[a Pourbaix diagram (r2SCAN+U, with tabulated energies of ions and oxides)] NiMnSc2O6 (space group P21/c): peak proportion of atoms other than oxygen and hydrogen passing into solution or the gas phase in the 1.23 to 1.8 V window at pH 0 = 100 %, volume ratio of oxygen-containing solid products to the parent phase at its least stable potential between 1.23 and 1.8 V at pH 0 = 0.0, worst-case Pourbaix instability (pH = 0, E = 1.23 to 1.8 V) = 0.31 eV/atom